Crystal  Space group  System  expt.  Functional  Remark  Ionization potential (IP) [eV]
WSeTe  P63mc, no. 186  freestanding sheet, layer count 1  -  r2SCAN  doubtful  5.47
GaBP2  P3m1, no. 156  (11-20)-oriented surface, slab thickness = 3.5 Å  -  PBEsol  -  5.59
SnGeSe2  -  sheet  -  revTPSS  -  4.37
hexagonal K3Sb  -  (0001)-oriented surface, slab thickness = 21.4 Å  K3Sb (phase not stated): ionisation energy = 2.6 eV (film, photoelectric threshold energy, photoemission threshold)  HSE06@PBE  -  2.72
ordered Hf0.5Zr0.5O2  Pmmn, no. 59  (100)-oriented surface, slab thickness = 7.2 Å  -  PBE  -  6.06
ZrSn2Se6  C2/m  sheet, 2 layers  -  optB86b-vdW  -  6.00
3R-WS2  R3m  sheet, 2 layers  WS2 (R3m): ionisation energy = 5.74 eV (film, 1 layer)  HSE06@PBE  doubtful  5.48
LiNbO3-type LiTaO3  -  (11-20)-oriented surface, slab thickness = 10.3 Å  -  HSE06  -  7.90
Sr2CN2Cl2  C2/m, no. 12  (100)-oriented surface, slab thickness = 14.3 Å  -  HSE06@PBE  -  5.42
MgSn2O3  P21/m, no. 11  (010)-oriented surface, slab thickness = 6.0 Å  -  PBE0@PBE  -  5.58
ordered Zr0.5Ti0.5O2  P2/c, no. 13  (001)-oriented surface, slab thickness = 5.1 Å  -  PBEsol  -  5.99
NbNO  I41md  (110) surface, 5.6 Å film  -  PBEsol  -  6.43
Sb2Se2Te  R3m, no. 160  freestanding sheet, 2 layers thick  -  r2SCAN+D3(BJ)  doubtful  5.59
LaCuOSe  P4/nmm, no. 129  (100)-oriented surface, slab thickness = 4.1 Å  -  PBE  -  3.99
α-PbO2-type GeO2  Pbcn, no. 60  (010)-oriented surface, slab thickness = 10.8 Å  -  PBE  -  7.71
MgAl2S4  R-3m, no. 166  freestanding sheet, 2 layers thick  -  r2SCAN+D4  -  5.59
antifluorite Mg2Sn  Fm-3m  (111) surface, 3.9 Å film  -  PBEsol+D3(BJ)  -  3.72
LiAg2Br3  Cmmm  (010) surface, 8.4 Å film  -  PBEsol  -  4.96
CaZnF4  Cmmm, no. 65  (010)-oriented surface, slab thickness = 3.5 Å  -  vdW-DF-cx  -  6.44
MoSSe  -  Cl on the Se site in a sheet, 12.5% Cl doping  -  HSE06  -  5.03
ordered In0.5Ga0.5As  R3m, no. 160  (11-20)-oriented surface, slab thickness = 4.2 Å  -  PBE  -  5.18
ordered GeS0.5Se0.5  P21/m, no. 11  freestanding sheet, layer count 1  GeS0.5Se0.5 (alloy, Pnma): ionisation energy = 5.6 eV (XPS)  HSE06@PBE  -  4.93
B4P3N  -  sheet  -  PBE  -  5.26
MoSeTe  P63mc, no. 186  freestanding sheet, 3 layers thick  -  r2SCAN+rVV10  doubtful  5.75